{"compound": "PdAuSn8", "space_group": "C222", "method": "revPBE", "density of states N(E) averaged over approximately EF ± 0.2 eV [states/eV per atom]": 0.428}
{"compound": "BaGa2H2", "space_group": "No. 164", "system": "-1.5% uniaxial deformation along [0001]", "measured": "unstrained BaGa2H2 (P-3m1): a = 4.529, c = 4.899 Å", "method": "r²SCAN", "lattice parameter a [angstrom]": 4.524, "c-axis length [angstrom]": 4.882, "volumetric mass density [g/cm^3]": 5.350, "average nearest-neighbor distance [angstrom]": 1.874, "minimum distance from Ba to its nearest neighbors [angstrom]": 2.683, "maximum first-shell bond length around barium [angstrom]": 2.683}
{"compound": "InGaN2", "space_group": "P3m1", "method": "SevenNet-0 (machine-learned potential)", "E_f [eV/atom]": -0.16}
{"compound": "ScGe2SbTe5", "space_group": "No. 156", "system": "-1% uniaxial deformation along [1-100]", "method": "DFT-LDA", "calculated smallest valence-to-conduction band gap at the same k-point [eV]": 0.399}
{"compound": "Ba2TiSnO6", "space_group": "No. 123", "system": "biaxially strained by +1.6% in the (001) plane", "method": "optB88-vdW", "V/N [Å³ per atom]": 13.9}
{"compound": "Sn2SSe3", "space_group": "P-3m1", "system": "+3% biaxial strain in the (0001) plane", "method": "DFT-LDA", "calculated Eg [eV]": 0.00}
{"compound": "Mg3CdGe4O8", "space_group": "Pm", "method": "GGA-PBE", "volumetric mass density [g/cm^3]": 4.144, "average nearest-neighbor distance [angstrom]": 1.933, "lattice parameter a [angstrom]": 8.193, "b-axis lattice constant [angstrom]": 3.225, "c-axis length [angstrom]": 9.321, "angle β between the conventional lattice vectors a and c [deg]": 100.8}
{"compound": "Cs4HgP2", "space_group": "No. 166", "method": "PET-OMAD-S (machine-learned potential)", "incompressibility [GPa]": 15}